Simulation summary

InFBrI [R3m] by HSE06+D3 => min. optical phonon freq. at Γ (imag. as negative) 40.01 1/cm
Zr3Te3SSe2 [Cm] by r²SCAN+rVV10 => calculated density 5.497 g/cm³, average nearest-neighbor distance 2.703 Å, a 14.58 Å, unit cell dimension b 3.858 Å, lattice parameter c 9.590 Å, conventional-cell β 108.5 degrees
Al5Ti [Cm] by DFT (PBEsol) => ρ(300 K) 15.0 μΩ-cm
Al4GaIn3Sr2Ba2 [I4mm] by HSE06 hybrid DFT => enthalpy of formation -0.39 eV per atom
BiNa2RbBr6 [R3] by DFT (PBEsol) => calculated direct gap Eg,dir 3.649 eV
SnAu2Mg [P4/mmm] by rev-vdW-DF2 => electronic density of states near the Fermi level (within about 0.2 eV) 0.334 states/eV per atom
Mg3BeH4F4 [C2] by PET-MAD-S 1.6 (machine-learned potential) (remark: doubtful: the cell and its end members may not have kept one structure) => E_mix (ref. BeHF and MgHF, both I212121) -2.713 meV/atom
Li2KCs3P2 [Pm] by HSE06 hybrid DFT => average volume per atom 33.8 Å³ per atom
Ti3S [R-3c] by HSE06 hybrid DFT => electronic density of states near the Fermi level (within about 0.2 eV) 0.516 states/eV per atom
open-framework Si (Si24) by r2SCAN meta-GGA => average volume per atom 21.7 Å³ per atom [experiment: Si (Fd-3m): volume 20.02 Å³/atom (diffraction)]
AlIn2BAs4 [Amm2], pressurized to 1 GPa by r2SCAN meta-GGA => calculated bandgap energy 0.00 eV
orthorhombic VInO4, shear strain of +0.75% between the [010] and [001] directions by DFT (PBEsol) (remark: without LO-TO splitting) => highest-frequency Γ mode without LO–TO splitting 929 1/cm [experiment: unstrained VInO4 (Cmcm): highest zone-centre phonon 918 cm⁻¹ (Raman)]
RbCs3N6Cl2 [P4] by SCAN+rVV10 => enthalpy of formation -0.94 eV per atom
Zn2LaSb [P4/mmm] by r²SCAN+SOC => enthalpy of formation -0.45 eV per atom
In4AlSb4As [Imm2] by r²SCANh => average volume per atom 32.2 Å³ per atom
Bi2Cu4Ca [R-3m] by DFT-LDA => average volume per atom 18.5 Å³ per atom
FeCu2Ga4 [I4/mmm], -3% biaxial strain in the (100) plane by DFT (PBEsol) => electronic density of states near the Fermi level (within about 0.2 eV) 0.483 states/eV per atom, E_strained − E_unstrained 21.26 meV/atom, ⟨σ∥⟩ (tension positive) -8.700 GPa
Ir2MoTa [I-4m2] by WC => calculated bandgap energy 0.00 eV
ZnAu3 [P-6m2] by r2SCAN meta-GGA => electronic density of states near the Fermi level (within about 0.2 eV) 0.295 states/eV per atom, average Fermi velocity 10.04 10⁵ m/s, free-carrier plasma energy averaged over all directions 7.729 eV, free-carrier plasma energy in the ab plane 7.785 eV, Drude plasma energy ħω_p along the c axis 7.617 eV, (ρλ)_avg over directions 9.703 10⁻¹⁶ Ω m²
Ag2ZnSnSe3S [Cm] by HSE06 hybrid DFT => calculated bandgap energy 0.81 eV
Cu2Sc [P6/mmm], at the lattice parameters of ScZn2 by r2SCAN meta-GGA => in-plane ρ0 × λ (⊥ c) 8.013 10⁻¹⁶ Ω m², ρλ along the c-axis 16.30 10⁻¹⁶ Ω m²
ZnSn2PbS4 [Cm] by HSEsol => min. optical phonon freq. at Γ (imag. as negative) 49.34 1/cm
Fe [Fm-3m], pressurized to 7.5 GPa by vdW-DF2 (remark: doubtful) => calculated bandgap energy 0.00 eV [experiment: Fe (phase not stated) at ambient pressure: band gap 0 eV (a metal, no gap)]
Sc2MgC [R-3m] by HSE06 hybrid DFT => bulk modulus K 69 GPa
LiLaS2 [I41/amd] by PET-OMat-S (machine-learned potential) (remark: without LO-TO splitting) => highest-frequency Γ mode without LO–TO splitting 237 1/cm
PtS [P42/mmc], -1.5% uniaxial strain along [100] by PBEsol0+SOC => E_strained − E_unstrained 2.202 meV/atom, applied uniaxial stress (σ > 0 for tension) -2.599 GPa
Sn2SiGe5 [Cm] by DFT (PBEsol) => average volume per atom 25.1 Å³ per atom
Cu2TlKCl4 [I222] by HSE06 hybrid DFT (remark: doubtful) => θD from elastic constants 131.7 K
Al2Ga2PN3 [P3m1] by TASK => electronic density of states near the Fermi level (within about 0.2 eV) 0.039 states/eV per atom
Li2PbGeS4 [I-42m] by PBE0 => average volume per atom 20.8 Å³ per atom
Al3Ga2N5 [R3m] by r²SCAN0 => calculated direct gap Eg,dir 5.087 eV [experiment: Al3Ga2N5 (alloy, P63mc): band gap 5.0 eV (film, 10 K, band-edge photoluminescence peak)]
In4CsI5 [I4/m] by r2SCAN meta-GGA => average electron effective mass 0.47 m_e